{"formula": "Hf2KO6Y", "sg": "No. 38", "xc": "HSE06 hybrid DFT", "computed lowest direct bandgap [eV]": 6.163}
{"formula": "stannite Cu2CdSnS4", "sg": "I-42m", "measured": "melting point = 1190 K", "xc": "DFT (PBEsol)", "temperature of fusion (T_fus) [K]": 914.6}
{"formula": "zinc germanium nitride", "sg": "No. 14", "case": "-1% uniaxial deformation along [100]", "measured": "unstrained ZnGeN2 (Pna21): volume = 11.40 Å³/atom (diffraction)", "xc": "DFT (PBE)", "average volume per atom [Å³/atom]": 12.3}
{"formula": "aluminum niobate", "sg": "No. 119", "xc": "r2SCAN meta-GGA", "hole eff. mass (directional harmonic avg.) [m_e]": 2.848}
{"formula": "Mg3O4Zn", "sg": "No. 12", "case": "strained +6.75% in shear between [100] and [010]", "xc": "DFT (PBEsol)", "remark": "doubtful", "hole eff. mass (directional harmonic avg.) [m_e]": 1.242}
{"formula": "GeSiW", "sg": "No. 6", "case": "(001)-plane biaxial strain: +2%, cell clamped out of plane", "xc": "DFT (PBE)", "computed bandgap energy [eV]": 0.00}
{"formula": "PdS2", "sg": "Pbca", "xc": "optB88-vdW", "density of electronic states g(E) within roughly 0.4 eV on either side of the Fermi level [states/eV per atom]": 0.198}
{"formula": "inverse spinel zinc orthostannate", "sg": "No. 74", "xc": "DFT-LDA", "average volume per atom [Å³/atom]": 11.3}
{"formula": "Cs2PtI6", "sg": "Fm-3m", "case": "+1.2% biaxial strain in the (001) plane", "measured": "unstrained Cs2PtI6 (Fm-3m): volume = 40.73 Å³/atom (diffraction)", "xc": "SevenNet-l3i5+D3(BJ) (machine-learned potential)", "average volume per atom [Å³/atom]": 41.0}
{"formula": "Bi2O6PbTi", "sg": "No. 155", "case": "under 6 GPa", "xc": "mBJ", "remark": "doubtful", "electron effective mass [m_e]": 6.29}
{"formula": "cubic zirconia", "measured": "volume = 11.34 Å³/atom (diffraction)", "xc": "SevenNet-l3i5 (machine-learned potential)", "average volume per atom [Å³/atom]": 11.4}
{"formula": "VMoSe4", "case": "sheet", "xc": "DFT (PBE)", "E_f [eV per atom]": -0.67}
{"formula": "TiPtSe2Te2", "sg": "Pm", "xc": "optB88-vdW", "average volume per atom [Å³/atom]": 25.4}
{"formula": "HfO6Pb2Ti", "sg": "No. 99", "case": "under biaxial strain of -0.8% in the (001) plane", "xc": "DFT (PBE)", "average volume per atom [Å³/atom]": 13.9}
{"formula": "CaO6Sn2Sr", "sg": "No. 123", "xc": "DFT (PBEsol)", "lowest zone-center optical phonon frequency (negative if imaginary) [1/cm]": -127.2}
{"formula": "Cu5PdSn2", "sg": "No. 25", "xc": "DFT (PBE)", "average volume per atom [Å³/atom]": 14.9}
{"formula": "open-framework silicon (Si24)", "case": "uniaxial [010] strain of -3.6%, laterally clamped", "measured": "unstrained Si (phase not stated): hole mass = 0.16 m_e (smallest effective mass)", "xc": "vdW-DF-C09", "remark": "doubtful: the gap is so narrow that the bands may be inverted", "hole eff. mass (directional harmonic avg.) [m_e]": 0.292}
{"formula": "rock-salt VN", "sg": "Fm-3m", "measured": "VN (Fm-3m): bulk modulus = 267.7 GPa (film, from elastic constants measured by line-focus acoustic microscopy)", "xc": "GFN1-xTB (tight binding)", "bulk modulus [GPa]": 163}
{"formula": "Li8PbO6", "sg": "R-3", "case": "+2.25% shear strain between [1-100] and [0001]", "xc": "DFT (PBEsol)", "static k value": 12.4}
{"formula": "Ir2Pt2GeSi3", "sg": "Pm", "case": "+1% biaxial strain in the (001) plane", "xc": "r2SCAN meta-GGA", "density of electronic states g(E) within roughly 0.2 eV on either side of the Fermi level [states/eV per atom]": 0.138, "strain-induced change in total energy [meV/atom]": 3.186, "mean biaxial stress (tension positive) [GPa]": 3.392}
{"formula": "PZT 50/50", "sg": "No. 25", "case": "under biaxial strain of +0.5% in the (001) plane", "xc": "r2SCAN meta-GGA", "remark": "doubtful", "hole eff. mass (directional harmonic avg.) [m_e]": 0.566}
{"formula": "O7Sb2Sn2", "sg": "No. 227", "xc": "DFT (PBE)", "computed lowest direct bandgap [eV]": 2.249}
{"formula": "InGaSe2", "sg": "R3m", "xc": "SevenNet-0+D3(BJ) (machine-learned potential)", "elastic tensor component C44 [GPa]": 7.59}
{"formula": "B4Co5Fe3", "sg": "No. 38", "case": "uniaxial [010] strain of +3%, laterally clamped", "xc": "DFT (PBE)", "computed bandgap energy [eV]": 0.00}